DFT results

Q: What does WC give for orthorhombic PdSi (#59) (at a pressure of 1.5 GPa) (remark: doubtful: it includes the strain energy of another functional's geometry)?
A: The H − H(Pnma) is 35.11 meV per atom.

Task: estimate the optB88-vdW result for polydymite (Ni3S4).
Answer: density of states N(E) averaged over approximately E_F ± 0.4 eV 0.616 states/eV per atom

Task: estimate the PW91 result for orthorhombic P2W (#36) (uniaxial strain ∥ [100]: -1.2%).
Answer: computed energy band gap 0.00 eV
In the lab, unstrained P2W (Cmc21) shows a band gap of 0 eV (a metal, no gap).

Q: What does SevenNet-l3i5 (machine-learned potential) give for rhombohedral ordered Mg0.5Zn0.5HfO3 (#146) (using the MgZnGe2O6 cell parameters)?
A: The c44 is 59.95 GPa, the ν (Hill average) is 0.408, the polycrystalline longitudinal sound velocity is 6.103 km/s, the S-wave velocity of the polycrystalline material is 2.408 km/s and the Θ_D (elastic) is 374.2 K.

Q: What does GGA-PBEsol give for orthorhombic Cr2Mo5 (#69)?
A: The largest Cr–ligand distance in the first coordination shell is 3.072 Å.

Task: estimate the r2SCAN meta-GGA result for a sheet of Ti2S3Se.
Answer: CBM depth below vacuum 5.85 eV

Q: What does GGA-PBEsol give for orthorhombic AgO3Ta (#63)?
A: The cell volume per atom is 16.9 Å^3/atom.
When AgO3Ta (R3c) is measured, the volume is 12.10 Å³/atom (diffraction).

Q: What does r2SCAN+rVV10 give for rhombohedral MoN2Nb (#166)?
A: The computed energy band gap is 0.00 eV.

Task: estimate the GGA-PBEsol result for trigonal AlGaInP3 (#156).
Answer: incompressibility 78 GPa

Q: What does DFT-LDA give for Heusler FeCo2Ge (Fm-3m) (at 2.5 GPa)?
A: The magnetization M is 1.32 μB per atom.
In the lab, FeCo2Ge (Heusler, Fm-3m) at ambient pressure shows a saturation moment per atom of 1.48 μB.

Task: estimate the MACE-MPA-0 (machine-learned potential) result for orthorhombic Al4CdCo (#51).
Answer: cell volume per atom 16.5 Å^3/atom

Task: estimate the GGA-PBEsol result for wurtzite AsGa (#186).
Answer: cell volume per atom 23.2 Å^3/atom
Experiment gives AsGa (F-43m) a volume of 22.59 Å³/atom (diffraction).